Computed values

## MgSn4N5 (space group Immm, No. 71)
DFT-r2SCAN results
mean atomic volume: 13.3 Å3/atom

## Ga2B2P3Sb (space group R3m, No. 160), under biaxial strain of +1.5% in the (0001) plane
LAK results
m_h* (harmonic average over directions): 0.246 m₀

## trirutile-type MgTa2O6, under biaxial strain of -3% in the (001) plane
DFT-HSE06 results
strain perpendicular to the (001) plane: 2.046 %

## Ti5Ni6Cu (space group Immm)
DFT-r2SCAN results
theoretical density: 6.974 g/cm3
mean nearest-neighbour (NN) spacing: 2.492 Å
lattice parameter along the a axis: 4.164 Å
cell parameter along the b axis: 6.048 Å
c-axis length: 12.39 Å
average distance from the Ni site to its first coordination shell: 2.728 Å

## Zr4Rh4SbAs3 (space group P-43m), -2.25% uniaxial strain along [001]
DFT-PBEsol results
mean atomic volume: 18.7 Å3/atom

## beta-BiI (space group C2/m)
PET-OMat-S (machine-learned potential) results
remark: doubtful: it includes the strain energy of another functional's geometry
ΔE_f: -0.36 eV/atom
measured: formation enthalpy = -13.33 kcal/mol (298 K)

## YOCl (space group R-3m, No. 166)
DFT (LDA) results
mean atomic volume: 18.1 Å3/atom
measured: YOCl (P4/nmm): volume = 16.75 Å³/atom (diffraction)

## Mn2CoInN (space group P4/mmm, No. 123), under biaxial strain of +2% in the (001) plane
PET-OMat-S (machine-learned potential) results
mean atomic volume: 12.1 Å3/atom

## CuMnZrS4 (space group Imma, No. 74)
PET-OMat-S (machine-learned potential) results
remark: without LO-TO splitting
highest-frequency Γ mode without LO–TO splitting: 366 cm⁻¹

## LiVPO5 (space group C2/m, No. 12)
DFT-r2SCAN results
d_min(V–any atom): 1.814 Å

## Ca2Cu2ZnO2S2 (space group I4/mmm, No. 139), under biaxial strain of -1.5% in the (100) plane
DFT-r2SCAN results
average electron effective mass: 0.27 m₀

## Ti5Pb3 (space group P6_3/mcm, No. 193)
SOGGA results
mean atomic volume: 19.3 Å3/atom